Relaxed structures from a DFT study of Ca on As's site in As2Se3 (P21/c)

They can include metastable forms and reference structures, such as a clean host or a free molecule. Learned potentials proposed many of the starting structures, and made any amorphous part.

A periodic cell (As23CaSe36, net moment 1 μB), relaxed in HSE06:
60
Lattice="0 9.9959 0 0.1042 0 12.0943 12.9675 0 0.0064" pbc="T T T"
As 12.378 6.79 0.139
As 3.759 6.789 0.152
As 8.105 6.786 0.169
Se 0.034 8.867 1.135
Se 4.41 8.834 1.182
Se 8.747 8.834 1.201
Se 1.943 2.064 1.449
Se 10.593 2.049 1.496
Se 6.244 2.104 1.495
Se 2.192 5.994 1.823
Se 6.563 5.967 1.852
Se 10.887 5.961 1.85
As 1.625 8.111 2.799
As 5.974 8.07 2.842
As 10.323 8.069 2.847
As 0.573 3.033 3.168
As 9.227 3.009 3.241
As 4.876 3.078 3.25
Se 0.043 0.903 4.134
Se 8.578 0.917 4.223
Se 4.32 0.98 4.249
Se 0.284 7.066 4.543
Se 8.953 7.028 4.567
Se 4.604 7.07 4.583
Se 2.142 3.838 4.821
Se 10.776 3.723 4.933
Se 6.487 3.83 4.89
As 11.535 1.678 5.907
As 2.75 1.825 5.919
As 7.096 1.774 5.924
As 1.635 8.247 6.187
As 10.387 8.166 6.155
As 5.995 8.263 6.182
Se 2.287 6.209 7.225
Se 6.725 6.255 7.246
Se 10.925 6.129 7.26
Se 4.163 3.032 7.501
Se 12.865 2.709 7.552
Se 8.512 2.958 7.586
Se 8.858 9.107 7.831
Se 0.101 8.998 7.935
Se 4.472 9.051 7.887
As 12.476 6.886 8.929
As 3.868 6.954 8.885
As 8.267 7.023 8.932
Ca 10.762 1.391 9.133
As 2.81 1.985 9.232
As 7.006 2.051 9.289
Se 2.148 4.054 10.244
Se 10.872 4.032 10.338
Se 6.474 4.157 10.28
Se 2.505 7.969 10.608
Se 6.84 7.99 10.635
Se 11.092 7.974 10.605
Se 0.258 1.091 10.693
Se 4.378 1.243 10.915
Se 8.527 1.275 11.014
As 0.558 3.135 11.851
As 4.953 3.286 11.982
As 9.362 3.367 11.987

A periodic cell (As23CaSe36, charge +3), relaxed in DD-RSH-CAM:
60
Lattice="0 9.9959 0 0.1042 0 12.0943 12.9675 0 0.0064" pbc="T T T"
As 3.755 6.874 0.121
As 12.439 6.922 0.118
As 8.055 6.736 0.165
Se 8.677 8.759 1.239
Se 4.419 8.86 1.239
Se 0.053 8.97 1.152
Se 10.57 2.03 1.494
Se 1.968 2.127 1.537
Se 6.314 2.129 1.54
Se 6.497 5.905 1.832
Se 2.177 6.04 1.79
Se 10.965 5.963 1.767
As 10.297 7.999 2.832
As 1.617 8.136 2.802
As 5.938 7.985 2.884
As 0.345 2.947 3.124
As 9.117 3.015 3.227
As 5.01 3.126 3.309
Se 12.762 0.843 4.097
Se 4.369 0.97 4.192
Se 8.72 0.883 4.26
Se 8.952 6.892 4.526
Se 0.267 7.061 4.533
Se 4.496 6.973 4.561
Se 10.714 3.867 4.818
Se 6.601 3.758 4.983
Se 1.862 3.606 5.081
As 7.15 1.638 5.93
As 11.56 1.9 5.854
As 2.939 1.554 6.009
As 5.919 8.143 6.14
As 10.319 8.059 6.121
As 1.626 8.276 6.131
Se 0.357 3.281 6.862
Se 6.507 6.137 7.284
Se 11.013 6.123 7.293
Se 2.235 6.292 7.263
Se 8.546 2.744 7.642
Se 4.218 2.92 7.557
Se 8.646 8.911 7.72
Se 4.471 9.12 7.836
Se 0.122 9.135 7.913
As 8.104 6.877 8.916
As 12.537 7.025 8.917
As 3.829 7.075 8.907
Ca 10.566 0.714 8.976
As 6.964 1.908 9.309
As 2.833 2.048 9.362
Se 11.109 3.477 10.208
Se 6.533 4.071 10.241
Se 2.398 4.217 10.32
Se 6.79 7.944 10.634
Se 11.041 7.999 10.576
Se 2.49 8.121 10.629
Se 12.681 1.872 10.852
Se 8.473 1.074 11.033
Se 4.362 1.267 11.041
As 9.346 3.14 11.926
As 5.041 3.344 12.011
As 0.902 3.588 12.087

A periodic cell (As23CaSe36, charge +2, net moment 1 μB), relaxed in DD-RSH-CAM:
60
Lattice="0 9.9959 0 0.1042 0 12.0943 12.9675 0 0.0064" pbc="T T T"
As 0.832 3.633 0.028
As 3.799 6.872 0.112
As 12.474 6.881 0.101
As 8.107 6.729 0.166
Se 0.035 8.942 1.134
Se 8.764 8.755 1.221
Se 4.484 8.877 1.195
Se 6.26 2.1 1.53
Se 2.093 2.183 1.467
Se 10.483 2.034 1.58
Se 6.544 5.926 1.834
Se 11.018 5.952 1.79
Se 2.229 6.09 1.794
As 10.364 7.995 2.838
As 1.643 8.201 2.779
As 5.992 8.022 2.862
As 0.613 3.103 3.174
As 9.056 3.012 3.286
As 4.897 3.114 3.28
Se 0.067 0.914 3.963
Se 8.483 0.877 4.189
Se 4.248 1 4.216
Se 9.022 6.869 4.531
Se 0.323 7.125 4.523
Se 4.553 7.035 4.553
Se 10.702 3.691 4.924
Se 2.081 3.857 4.912
Se 6.466 3.776 4.982
As 11.455 1.562 5.658
As 7.032 1.668 5.942
As 2.722 1.799 5.921
As 10.414 8.008 6.131
As 5.972 8.193 6.151
As 1.681 8.309 6.151
Se 2.276 6.286 7.232
Se 11.079 6.039 7.289
Se 6.594 6.173 7.258
Se 12.774 2.506 7.359
Se 4.128 2.965 7.542
Se 8.526 2.761 7.59
Se 8.79 8.92 7.74
Se 4.503 9.107 7.847
Se 0.139 9.084 7.929
Ca 10.66 0.923 8.905
As 8.183 6.885 8.91
As 3.875 7.044 8.883
As 12.582 6.962 8.921
As 6.988 1.922 9.292
As 2.787 2.056 9.327
Se 6.552 4.069 10.239
Se 2.328 4.218 10.261
Se 11.007 3.582 10.402
Se 6.852 7.933 10.624
Se 11.096 7.97 10.562
Se 2.532 8.088 10.604
Se 8.504 1.081 11.002
Se 4.346 1.278 10.98
Se 12.535 1.938 11.06
As 9.234 3.132 12.042
As 5.03 3.331 11.99

A periodic cell (As23CaSe36, charge +1), relaxed in DD-RSH-CAM:
60
Lattice="0 9.9959 0 0.1042 0 12.0943 12.9675 0 0.0064" pbc="T T T"
As 0.853 3.635 0.05
As 3.803 6.869 0.123
As 12.477 6.879 0.117
As 8.113 6.739 0.171
Se 0.038 8.959 1.124
Se 8.766 8.779 1.204
Se 4.492 8.887 1.18
Se 6.26 2.085 1.526
Se 2.1 2.155 1.462
Se 10.471 2.02 1.587
Se 6.555 5.936 1.843
Se 11.013 5.971 1.811
Se 2.246 6.103 1.816
As 10.348 8.025 2.843
As 1.637 8.223 2.779
As 6.003 8.044 2.851
As 0.626 3.079 3.181
As 9.056 3.033 3.28
As 4.873 3.093 3.273
Se 0.083 0.924 4.037
Se 8.452 0.899 4.188
Se 4.253 0.992 4.243
Se 8.993 6.911 4.525
Se 0.324 7.136 4.516
Se 4.57 7.058 4.548
Se 10.735 3.71 4.852
Se 2.141 3.875 4.856
Se 6.432 3.798 4.969
As 11.481 1.649 5.767
As 7.019 1.7 5.936
As 2.663 1.816 5.915
As 10.402 8.034 6.131
As 5.988 8.216 6.149
As 1.659 8.312 6.172
Se 11.042 6.032 7.242
Se 6.621 6.192 7.246
Se 2.288 6.272 7.213
Se 12.758 2.562 7.483
Se 4.092 2.963 7.541
Se 8.533 2.798 7.569
Se 8.802 8.95 7.759
Se 4.507 9.09 7.853
Se 0.119 9.01 7.96
Ca 10.771 0.959 8.845
As 8.203 6.903 8.906
As 12.568 6.867 8.9
As 3.874 7.021 8.874
As 7.012 1.944 9.268
As 2.762 2.053 9.328
Se 6.567 4.076 10.244
Se 2.334 4.216 10.269
Se 11.022 3.586 10.422
Se 6.857 7.929 10.624
Se 11.116 7.934 10.552
Se 2.53 8.06 10.601
Se 8.54 1.087 10.956
Se 4.367 1.278 10.951
Se 12.543 1.951 11.115
As 9.239 3.119 12.046
As 5.037 3.315 11.988

A periodic cell (As23CaSe36, net moment 1 μB), relaxed in DD-RSH-CAM:
60
Lattice="0 9.9959 0 0.1042 0 12.0943 12.9675 0 0.0064" pbc="T T T"
As 12.371 6.806 0.13
As 3.749 6.79 0.157
As 8.096 6.786 0.168
Se 4.398 8.833 1.19
Se 8.729 8.832 1.207
Se 12.972 8.878 1.156
Se 1.99 2.062 1.456
Se 6.255 2.111 1.49
Se 10.599 2.05 1.492
Se 2.166 6.014 1.822
Se 10.885 5.981 1.847
Se 6.554 5.97 1.852
As 1.61 8.127 2.808
As 5.962 8.067 2.849
As 10.3 8.074 2.858
As 0.605 3.033 3.159
As 9.235 3.007 3.24
As 4.891 3.078 3.252
Se 0.061 0.909 4.124
Se 8.579 0.917 4.218
Se 4.336 0.979 4.251
Se 0.273 7.073 4.548
Se 8.939 7.024 4.576
Se 4.596 7.064 4.589
Se 2.16 3.836 4.818
Se 10.793 3.717 4.92
Se 6.505 3.827 4.891
As 11.545 1.671 5.894
As 2.756 1.823 5.915
As 7.108 1.772 5.928
As 1.624 8.244 6.198
As 10.379 8.158 6.163
As 5.98 8.255 6.193
Se 2.258 6.2 7.234
Se 10.911 6.116 7.26
Se 6.719 6.251 7.255
Se 12.877 2.683 7.543
Se 4.164 3.024 7.505
Se 8.538 2.948 7.579
Se 8.856 9.105 7.839
Se 0.081 8.992 7.942
Se 4.458 9.049 7.895
As 3.85 6.948 8.88
As 12.453 6.879 8.932
As 8.26 7.022 8.937
Ca 10.802 1.352 9.138
As 2.813 1.974 9.233
As 7.035 2.05 9.283
Se 2.138 4.04 10.239
Se 10.943 3.999 10.344
Se 6.486 4.152 10.275
Se 2.502 7.97 10.608
Se 6.834 7.994 10.636
Se 11.073 7.984 10.601
Se 0.306 1.038 10.713
Se 4.392 1.249 10.91
Se 8.548 1.28 11.011
As 0.582 3.097 11.861
As 4.963 3.291 11.979
As 9.396 3.364 11.975

A periodic cell (As23CaSe36, charge -1), relaxed in DD-RSH-CAM:
60
Lattice="0 9.9959 0 0.1042 0 12.0943 12.9675 0 0.0064" pbc="T T T"
As 3.778 6.756 0.17
As 8.141 6.782 0.17
As 12.404 6.764 0.153
Se 0.12 8.814 1.169
Se 4.415 8.809 1.193
Se 8.771 8.837 1.194
Se 10.559 2.047 1.478
Se 2.023 2.101 1.456
Se 6.208 2.068 1.466
Se 2.231 5.948 1.849
Se 6.601 5.974 1.858
Se 10.896 5.975 1.871
As 1.635 8.047 2.86
As 5.993 8.07 2.85
As 10.343 8.087 2.853
As 0.65 3.076 3.14
As 4.834 3.04 3.234
As 9.16 3.017 3.185
Se 0.061 0.958 4.083
Se 8.525 0.928 4.194
Se 4.304 0.954 4.267
Se 0.269 7.026 4.591
Se 4.646 7.056 4.598
Se 8.967 7.071 4.579
Se 10.721 3.749 4.841
Se 2.216 3.854 4.805
Se 6.438 3.829 4.876
As 11.528 1.735 5.835
As 2.705 1.832 5.926
As 7.066 1.784 5.91
As 1.631 8.222 6.211
As 10.411 8.194 6.173
As 6.007 8.26 6.211
Se 10.944 6.137 7.249
Se 6.771 6.252 7.25
Se 2.285 6.183 7.252
Se 12.846 2.81 7.425
Se 4.089 2.982 7.551
Se 8.494 2.961 7.562
Se 4.477 9.034 7.911
Se 8.898 9.126 7.86
Se 0.126 9 7.957
As 3.875 6.926 8.896
As 12.487 6.882 8.936
As 8.311 7.029 8.934
Ca 10.934 1.482 9.124
As 2.653 1.954 9.26
As 7.018 2.035 9.269
Se 2.099 4.048 10.239
Se 6.451 4.121 10.275
Se 10.887 4.096 10.361
Se 2.522 7.941 10.627
Se 6.87 7.979 10.636
Se 11.131 7.975 10.626
Se 0.16 1.026 10.871
Se 4.302 1.219 10.892
Se 8.583 1.274 10.952
As 0.536 3.073 11.873
As 4.904 3.249 11.96
As 9.357 3.357 11.958

A periodic cell (As23CaSe36, net moment 1 μB), relaxed in DD-RSH-CAM:
60
Lattice="0 9.9959 0 0.1042 0 12.0943 12.9675 0 0.0064" pbc="T T T"
As 12.378 6.791 0.14
As 3.758 6.791 0.153
As 8.105 6.788 0.17
Se 0.034 8.867 1.137
Se 4.409 8.836 1.184
Se 8.746 8.835 1.203
Se 1.943 2.062 1.449
Se 10.591 2.047 1.495
Se 6.243 2.103 1.494
Se 2.192 5.996 1.823
Se 6.563 5.969 1.853
Se 10.887 5.962 1.85
As 1.624 8.112 2.8
As 5.973 8.071 2.842
As 10.322 8.069 2.847
As 0.574 3.034 3.168
As 9.227 3.009 3.24
As 4.877 3.079 3.249
Se 0.043 0.905 4.133
Se 8.577 0.918 4.222
Se 4.32 0.982 4.249
Se 0.286 7.065 4.544
Se 8.954 7.026 4.567
Se 4.605 7.068 4.583
Se 2.143 3.838 4.819
Se 10.774 3.725 4.931
Se 6.488 3.831 4.89
As 11.536 1.682 5.904
As 2.75 1.826 5.918
As 7.096 1.776 5.923
As 1.635 8.245 6.189
As 10.388 8.164 6.154
As 5.995 8.261 6.183
Se 2.287 6.207 7.226
Se 6.726 6.254 7.247
Se 10.924 6.128 7.261
Se 12.864 2.712 7.547
Se 4.161 3.033 7.501
Se 8.512 2.957 7.586
Se 8.86 9.105 7.83
Se 0.1 8.996 7.935
Se 4.473 9.049 7.887
As 12.474 6.885 8.93
As 3.866 6.953 8.886
As 8.266 7.023 8.933
Ca 10.764 1.387 9.131
As 2.809 1.984 9.232
As 7.006 2.051 9.29
Se 2.147 4.053 10.243
Se 10.873 4.033 10.339
Se 6.472 4.156 10.28
Se 2.506 7.971 10.608
Se 6.841 7.992 10.636
Se 11.094 7.974 10.605
Se 0.26 1.088 10.694
Se 4.378 1.242 10.914
Se 8.528 1.275 11.012
As 0.558 3.133 11.851
As 4.953 3.284 11.982
As 9.362 3.366 11.986
